DFT results

* γ-CMo: r²SCAN+rVV10 calculated band gap Eg 0.0 eV; vs measured: CMo (phase not stated): band gap = 0 eV (a metal, no gap)
* YRu2Ge2 (space group I4/mmm): DFT-HSE06 volume 18 Å3/atom; vs measured: volume = 17.56 Å³/atom (diffraction)
* Ba2SnGeO6 (space group P21): DD-PBE0 calculated band gap Eg 5.6 eV
* B3N2P (space group I-4m2, No. 119), at a pressure of 9 GPa: DFT-PBEsol volume 7 Å3/atom
* Rh2CuPb (space group Fm-3m): rMS-RPBEl volume 15 Å3/atom
* Au3Zr (space group I4/mmm, No. 139): MACE-MPA-0 (machine-learned potential) volume 19 Å3/atom
* ordered In0.5Al2.5N2As (space group R3, No. 146): DFT-r2SCAN formation energy from the elements -0.8 eV per atom
* ordered Zr2CS0.5Se0.5 (space group P-6m2, No. 187): DFT-HSE06 wavenumber of the lowest-lying optical phonon at the Brillouin zone centre (negative if imaginary) 103.3 cm⁻¹
* FLiO3Se (space group C2/m, No. 12): r²SCAN+D3(BJ) (remark: doubtful) hole effective mass (harmonic mean over directions) 6.388 m₀
* In4Mo (space group Im-3m, No. 229): TM formation energy from the elements 0.1 eV per atom
* half-Heusler AsCoTi: DFT-HSE06 calculated band gap Eg 1.8 eV
* Cl3In2Na (space group Immm, No. 71): EV93 calculated band gap Eg 1.9 eV
* La2P (space group Pnnm, No. 58): PET-OMat-S (machine-learned potential) (remark: without LO-TO splitting) highest Γ-point phonon frequency 253 cm⁻¹
* ZnO (space group P42/mnm): evGW0@r²SCAN calculated smallest direct gap 2.736 eV; vs measured: ZnO (P63mc): band gap = 3.44 eV (0 K)
* NiPdSn (space group P42/mmc, No. 131): DFT-r2SCAN density ρ 9.211 g/cc, average nearest-neighbor distance 2.556 Å, unit-cell edge length a 4.283 Å, cell length c 5.579 Å, average Pd-site bond length (10 nearest neighbors) 2.791 Å
* AgCuSe6Sr2Y2 (space group Amm2, No. 38): DFT-HSE06 calculated smallest direct gap 2.277 eV